compound	symmetry	case	functional	result	measured
AsOs2SbTe2	P21, No. 4	-	r2SCAN meta-GGA	bulk modulus 134 GPa	-
C2Li12O5	Pmmm, No. 47	-	r2SCAN meta-GGA	volume 8.8 Å³/atom	-
Ba2LaTaO6	Fm-3m	-	DFT (PBEsol)	volume 16.2 Å³/atom	-
Br3Ca3P	Pm-3m, No. 221	-	a fit to the RPA's screening (on r²SCAN's bands)	inverse range of the screening 1.19 Å⁻¹	-
Ba2Fe2O5	C2/c, No. 15	-	r2SCAN meta-GGA	density 5.22 g/cm³; energy above competing phases 50 meV/atom; cohesive energy 5.34 eV/atom	-
Co4Ga2MoZr	P4/mmm, No. 123	-	r2SCAN meta-GGA	density 8.87 g/cm³; energy above competing phases 3 meV/atom; cohesive energy 4.76 eV/atom; states at Fermi level 0.19 per eV per atom	-
HoCoGa5	P4/mmm	-	DFT (PBE)	energy of formation -0.46 eV/atom	-
B3LiO5	Pna21, No. 33	gap: HSE06, wavelength: 589, thickness: 500	r2SCAN meta-GGA	calculated Kane energy of the transition across the least direct gap 0.14 eV	-
Ac2MnNiO6	R-3, No. 148	transition: Curie	r²SCAN+U fit to orders	mean-field Curie temperature by the fit to orders 496 K; Curie-Weiss temperature by the fit to orders 461 K; magnon bandwidth by the fit to orders 238 meV; spin-wave stiffness by the fit to orders 191 meV Å²	-
V2SbO6	P42/mnm	element: V	PBEsol+U+V	mean U by linear response 6.63 eV; mean V to the ligands by linear response 1.29 eV; d share of the valence-band top by PBEsol+U+V 27 %	-
CoFe2P	I-4, No. 82	-	r2SCAN meta-GGA	energy of formation -0.27 eV/atom	-
CuLi2O8W2	P-1, No. 2	-	DFT (PBE)	largest atomic moment 0.60 μB; magnetisation 0.00 T; lead of parallel spins over the best other order -4 meV per magnetic atom	ordered moment = 0.65 μB (for Cu, at 1.5 K, by neutron diffraction, on a polycrystal)
ZnAl2TiN4	P3m1	-	r2SCAN meta-GGA	net moment 0.00 μB/atom	-
La(OH)3·5H2O	Cm	compare: mixture	RPBE against the same mixture	energy in RPBE above the mixture of its competing phases 2 meV per atom	-
FeCo3	Fm-3m	transition: Curie	r²SCAN linear response	Curie-Weiss temperature by linear response 2692 K; magnon bandwidth by linear response 1436 meV	-
F2HNa	I-42d, No. 122	-	DFT (PBE)	density 1.52 g/cm³; energy above competing phases 55 meV/atom; cohesive energy 3.61 eV/atom	F2HNa (R-3m): density = 2.14 g/cm³
Sb2Sn5Te8	P-3m1, No. 164	-	r²SCAN+rVV10	volume 32.3 Å³/atom	-
Rb3SrCo4O8	P-4	-	r²SCAN+U	energy of formation -1.55 eV/atom	-
Hg3K2Se4	Pbcn, No. 60	-	r²SCAN+rVV10	energy of formation -0.70 eV/atom	-
CsGdPbS4	P21, No. 4	-	r²SCAN+rVV10	volume 29.9 Å³/atom	-
F3IO3Pb2	Aem2, No. 39	-	r²SCAN+rVV10	net moment 0.00 μB/atom	-
Cl5CsHg2	C2/m, No. 12	-	r²SCAN+rVV10	energy of formation -1.26 eV/atom	-
As8Cl2S9	Cm, No. 8	-	r²SCAN+D4	density 3.12 g/cm³; energy above competing phases 34 meV/atom	-
α-KTe	-	-	r²SCAN+rVV10	density 3.31 g/cm³; energy above competing phases 22 meV/atom; cohesive energy 2.71 eV/atom	-
EuTl3	P63/mmc, No. 194	-	r2SCAN meta-GGA	net moment 0.00 μB/atom	-
SSeTa	P63mc, No. 186	-	rev-vdW-DF2	calculated band gap 0.00 eV	SSeTa (phase not stated): band gap = 0 eV (a metal, no gap)
BiFeO6Sr2	Fm-3m, No. 225	-	r²SCAN+U	volume 13.3 Å³/atom	-
Ba2CdLi	Fm-3m, No. 225	-	r2SCAN meta-GGA	net moment 0.00 μB/atom	-
ordered In0.25Ga0.75	Pmmn, No. 59	-	r2SCAN meta-GGA	calculated band gap 0.00 eV	-
O3Sb2	Cmc21, No. 36	-	HSE06 hybrid DFT	calculated band gap 3.91 eV	O3Sb2 (phase not stated): band gap = 4.2 eV
H3Ni2O4	C2/m, No. 12	-	r2SCAN meta-GGA	volume 7.9 Å³/atom	-
Cs3La3Sb4	I-43d, No. 220	-	r²SCAN+rVV10	energy of formation -0.68 eV/atom	-